When cubic AgInC$_{4}$N$_{4}$ in P-43m (at a pressure of 6 GPa) is calculated with r2SCAN, the volume is 22.9 Å3/atom.
We ran HSE06 on cubic Hf$_{2}$MoFe in Fm-3m and found that its theoretical E$_{g}$ is 0.00 eV.
When NiCu3Mg2 in P-3m1 is calculated with MS2, the theoretical E$_{g}$ is 0.00 eV.
When cubic LiScIrAs in F-43m is calculated with PBEsol (remark: without LO-TO splitting), the highest-frequency Γ mode without LO–TO splitting is 378 cm-1.
We ran SCAN+rVV10 on monoclinic Sn$_{4}$SSe$_{2}$Te in P2/m (remark: doubtful: it includes the strain energy of another functional's geometry) and found that its formation energy from the elements is -0.32 eV atom⁻¹.
We ran r2SCAN on trigonal PdNi$_{2}$InSb in P3m1 (remark: without LO-TO splitting) and found that its highest-frequency Γ mode without LO–TO splitting is 270 cm-1.
When ZrRuPdGa in F-43m (on the lattice of ZrRuCoGa) is calculated with r2SCAN, the density of states N(E) averaged over approximately E$_{F}$ ± 0.2 eV is 0.614 states/eV per atom, the average Fermi velocity is 4.153 10⁵ m/s, the intraband plasma frequency ω$_{p}$ (isotropic average) is 4.607 eV and the bulk resistivity × MFP, directional mean is 10.44 10⁻¹⁶ Ω m².
We ran HSE06 on tetragonal Ba$_{3}$Al$_{2}$Zn in P4/mmm and found that its formation energy from the elements is -0.08 eV atom⁻¹.
When orthorhombic SrCaCdAsP in Cmc2$_{1}$ is calculated with vdW-DF-cx (remark: doubtful), the m$_{e}$* is 0.35 m_e.
We ran DD-r2SCANH on hexagonal beryllia in P6$_{3}$/m and found that its theoretical E$_{g}$ is 10.25 eV. Experimentally, BeO (wurtzite, P63mc) has a band gap of 10.6 eV.
We ran PBEsol on WTi2VC4 in R3m and found that its formation energy from the elements is -0.60 eV atom⁻¹.
We ran r2SCAN on rhombohedral tellurium trioxide in R-3c (ε$_{biax}$ = -1.6% in the (10-10) plane) and found that its minimum optical phonon frequency ω$_{min}$ at the Γ point (imaginary modes negative) is 223.8 cm-1, its relative permittivity ε$_{r}$ (electronic contribution, averaged over directions) is 4.466 and its n$_{avg}$ (long-wavelength limit, mean over directions) is 2.113.
When tetragonal Co$_{5}$Al$_{2}$In in I4/mmm is calculated with HSE06 (remark: doubtful), the maximum zone-centre phonon frequency ω$_{max}$ of the modelled cell is 318.1 cm-1.
We ran PBEsol on tetragonal RhPd$_{2}$Sn in P4/mmm and found that its Debye temperature Θ$_{D}$ from the average sound velocity is 318.8 K.
When tetragonal ordered In$_{0.5}$Ga$_{0.5}$N in P-4m2 (at a pressure of 5 GPa) is calculated with PBEsol+D3(BJ), the volume is 12.9 Å3/atom.
We ran rev-vdW-DF2 on tetragonal Fe$_{2}$Ni$_{3}$Au in P4/mmm and found that its magnetization M is 1.16 μB/atom.
When orthorhombic Ti$_{2}$Ru$_{2}$C$_{3}$N in Cmmm is calculated with BEEF-vdW, the theoretical E$_{g}$ is 0.00 eV.
We ran HSE06+D3 on rhombohedral boron monoselenide in R-3m and found that its volume is 16.4 Å3/atom.
When RbCa2TaO5 in Immm is calculated with PBEsol, the theoretical E$_{g}$ is 3.16 eV.
We ran vdW-DF3-opt2 on trigonal CsTlZrF$_{6}$ in P312 and found that its volume is 22.8 Å3/atom.
We ran r2SCAN on tetragonal Cs$_{2}$AuH$_{5}$ in I4mm and found that its minimum optical phonon frequency ω$_{min}$ at the Γ point (imaginary modes negative) is 49.35 cm-1, its relative permittivity ε$_{r}$ (electronic contribution, averaged over directions) is 2.945 and its n$_{avg}$ (long-wavelength limit, mean over directions) is 1.716.
When cubic Ti$_{2}$MnRu in Fm-3m is calculated with WC, the density of states N(E) averaged over approximately E$_{F}$ ± 0.2 eV is 0.756 states/eV per atom, the average Fermi velocity is 3.963 10⁵ m/s, the electron spin polarization in an energy window around E$_{F}$ is -28.67 % and the maximum atom-resolved spin moment is 0.519 Bohr magnetons.
When tetragonal LuScCu$_{2}$O$_{2}$Se$_{2}$ in P4mm is calculated with rSCAN (remark: doubtful: it includes the strain energy of another functional's geometry), the formation energy from the elements is -2.07 eV atom⁻¹.
When GaGe2Sb in I-42d (at 3 GPa) is calculated with r2SCAN, the unit cell dimension a is 5.827 angstrom, the cell length c is 11.70 angstrom, the mass density is 5.628 g/cc, the nearest-neighbor distance averaged over all atoms is 2.480 angstrom, the min. Sb–1NN distance is 2.632 angstrom and the longest Sb–X distance (X = first-shell neighbor) is 2.632 angstrom.